Crystal  Symmetry  System  Functional  Remark  Result  expt.
Hf<sub>3</sub>ZrO<sub>8</sub>  No. 2  hafnium-site antimony  the study of a defect in HSE06 (with r²SCAN's lattice and size correction)  -  E<sub>C</sub> − E<sub>D</sub> (HSE06) 2.39 eV; HSE06 defect acceptor level above the VBM 3.15 eV; distance of the deepest charge transition level from the closer band edge, calculated with HSE06 2.39 eV  -
TmMgIn  P-62m  (11-21) surface  DFT-r2SCAN  -  H<sub>2</sub> adsorption energy ΔE<sub>ads</sub> in the molecular state from r2SCAN -0.26 eV  -
Pd<sub>5</sub>Se<sub>4</sub>  No. 87  -  DFT-r2SCAN  -  cell volume per atom 18.6 A^3/atom  -
NaSi2N3  Cmc21  -  DFT-HSE06  -  net magnetization 0.00 μB per atom  -
Cu<sub>2</sub>MgGeSe<sub>4</sub>  No. 121  -  HSE06+D3  -  calculated smallest direct band-gap energy E<sub>g</sub>,dir 1.44 eV; calculated SOC-corrected band gap 1.36 eV; volumetric mass density 5.13 g cm⁻³; E<sub>hull</sub> (compound itself excluded from the hull) 20 meV per atom  -
YPt<sub>8</sub>  No. 139  -  DFT-r2SCAN  -  bulk modulus K 227 GPa  -
Ca<sub>6</sub>Sn<sub>2</sub>O  No. 225  interstitial magnesium atom  r²SCAN, against HSE06's band edges  -  depth of the deepest CTL from the closest band edge 0.07 eV  -
Mo<sub>3</sub>Cr<sub>13</sub>  No. 38  -  DFT-r2SCAN  44% if the elements aren't told apart  proportion of the equilibrium particle surface occupied by the dominant facet type 28 %  -
Nb4GaC3  P63/mmc  no spin  DFT-r2SCAN  -  calculated VBM–CBM gap 0.00 eV  -
MgIn<sub>2</sub>S<sub>4</sub>  No. 227  -  r²SCAN+rVV10  -  net magnetization 0.00 μB per atom  -
SrO<sub>3</sub>  No. 41  -  DFT-r2SCAN  -  bulk modulus K 65 GPa  -
PtSe<sub>2</sub>  No. 166  -  r²SCAN+rVV10  -  cell volume per atom 22.6 A^3/atom  PtSe2 (P-3m1): volume 20.18 Å³/atom (diffraction)
Zr<sub>2</sub>AlN MAX phase  -  -  DFT-r2SCAN  -  net magnetization 0.00 μB per atom  -
V<sub>2</sub>RuGe  No. 216  -  DFT-r2SCAN  -  ΔH<sub>f</sub> -0.38 eV atom⁻¹  -
Heusler Co<sub>2</sub>TiAl  -  -  DFT-r2SCAN  -  shear modulus 122 GPa; E-modulus 297 GPa  -
CeIr2  Fd-3m  (210) surface  DFT-r2SCAN  -  workfunction 3.44 eV  -
TbCrO<sub>3</sub>  No. 62  -  DFT-HSE06  4f moments left out  maximum on-site magnetic moment 2.40 Bohr magnetons; saturation magnetic polarisation J<sub>s</sub> 0.00 T; magnetic energy difference ΔE = E<sub>other</sub> − E<sub>FM</sub> (lowest-energy other order) -30 meV per magnetic atom  ordered moment 8.6 μB (for Tb, 1.5 K)
CuCd<sub>2</sub>InSe<sub>4</sub>  No. 121  -  r²SCAN+rVV10  -  volumetric mass density 5.69 g cm⁻³; E<sub>hull</sub> (compound itself excluded from the hull) 8 meV per atom; cohesive energy 3.14 eV atom⁻¹  -
LaAu<sub>2</sub>(10-11) slab  No. 191  -  DFT-r2SCAN  on (10−11), N next to La, H to Au and La  energy barrier for NH<sub>3</sub> dissociation from the molecularly adsorbed state (r²SCAN) 1.04 eV; dissociative adsorption barrier of gas-phase NH<sub>3</sub> (r2SCAN) 0.16 eV; NH<sub>3</sub> dissociated-state energy with the fragments next to each other (r2SCAN meta-GGA) -1.09 eV; r2SCAN transition-state energy for NH<sub>3</sub> dissociation 0.157 eV  -
Ca2Rh2As  Fdd2  -  r²SCAN+rVV10  -  net magnetization 0.00 μB per atom  -
CaTiMo(AsO4)3  R3c  -  r²SCAN+U  -  net magnetization 0.00 μB per atom  -
CaThNb<sub>2</sub>O<sub>8</sub>  No. 5  -  DFT-HSE06  -  calculated smallest direct band-gap energy E<sub>g</sub>,dir 5.50 eV  -
BaLaSn  I4/mmm  compare: mixture  BEEF-vdW  -  DFT formation energy E<sub>form</sub> (BEEF-vdW) -0.592 eV atom⁻¹; formation energy uncertainty from the BEEF-vdW ensemble 0.095 eV atom⁻¹; ensemble error estimate for the energy with respect to the mixture of competing phases 23 meV per atom; proportion of ensemble members predicting it to be more stable than the competing-phase mixture 10 %  -
AlB2-type YSi<sub>2</sub>  -  In as a dilute alloying solute  DFT-r2SCAN  -  solution energy of In relative to its pure element 0.52 eV; ΔH<sub>sol</sub>(In) at saturation 0.58 eV; lattice volume change per dissolved indium atom 14.0 Å^3  -